At the r2SCAN+U level, TiVO4 (space group C2/m) shows a volume of 11.7 Å³/atom.
At the r2SCAN+rVV10 level, Co₂NbMoS₆ (space group C2/m, #12) shows a density of 5.09 g/cm³, an energy above competing phases of 44 meV/atom, a cohesive energy of 4.98 eV/atom and a states at Fermi level of 0.09 per eV per atom.
According to r2SCAN, a (100)-oriented NdNiSb surface (space group F4̄3m, #216) (spin-unpolarized) has a work function of 3.34 eV.
According to r2SCAN, CoSn₂Si₂ (space group P4̄m2, #115) has an energy of formation of 0.12 eV/atom.
At the DFT (HSE06) level, infinite-layer CaCuO₂ shows a band gap of the HSE06 run from which G0W0 starts of 2.44 eV.
According to r2SCAN+rVV10, ZrMoO₅ (space group I4/mmm, #139) has a volume of 14.1 Å³/atom.
At the r2SCAN level, ZnHfMoO₆ (space group P1̄, #2) shows an energy of formation of -2.57 eV/atom.
As measured, LiH (Fm-3m) has a density of 0.77 g/cm³ (293 K, approximate) and a cohesive energy of 2.49 eV per atom (with the zero-point energy taken out). According to r2SCAN+rVV10, lithium hydride (LiH) (space group F4̄3m, #216) has a density of 0.67 g/cm³, an energy above competing phases of 55 meV/atom and a cohesive energy of 2.40 eV/atom.